Computed values

DFT-HSE06 run on CuGaPCl (R3m) finished: calculated Eg^dir = 2.551 eV
DFT (LDA) run on VScGe4 (F222, no. 22) (remark: doubtful: it includes the strain energy of another functional's geometry) finished: E_f = -0.4 eV/atom
DFT (LDA) run on TiBrCl (P4/nmm, no. 129), (100) slab, 4.4 Å thick layer finished: workfunction = 3.6 eV
DFT-PBEsol run on As2Se3, free-standing 2D crystal finished: ionization energy = 5.1 eV
DFT (LDA) run on Bi4AsTe4I (C2/m, no. 12) (remark: doubtful: the gap is so narrow that the bands may be crossed or inverted) finished: calculated Eg^dir = 0.053 eV
HSE06@PBE run on Ta2O5 (Cmmm, no. 65), (010) slab, 19.5 Å thick layer finished: calculated Eg = 2.8 eV [measured: bulk Ta2O5 (phase not stated): band gap 4.0 eV (approximate)]
DFT-PBE run on InScY2N4 (Cm, no. 8), (010) slab, 8.4 Å thick layer finished: electron affinity χ = 2.6 eV
DFT-PBEsol run on Pt2Pd2Br7Cl, free-standing 2D crystal finished: mixing energy relative to isostructural PdPtCl4 and PdPtBr4 sheets = 3.084 meV atom⁻¹
DFT-r2SCAN run on In3Y, (111)-oriented film, slab thickness of about 11 Å (remark: doubtful) finished: near-Fermi-level density of states (DOS, window half-width ≈ 0.2 eV) = 0.464 states/eV per atom
PBE+D3(BJ) run on rock-salt LaTe (Fm-3m) finished: mean atomic volume = 33 Å^3/atom [measured: volume 33.22 Å³/atom (diffraction)]
PBE0 run on NiSb2O4 (P4_2/mbc, no. 135) (remark: not the ground state) finished: calculated largest energy gap near the Fermi level = 3.441 eV, calculated energy gap between occupied and unoccupied states = 3.441 eV, highest spin magnetic moment among all atomic sites = 1.725 Bohr magnetons
DFT-PBEsol run on Li2Au5 (C2/m), (100) surface, 14.0 Å film finished: surface formation energy = 0.9 J m-2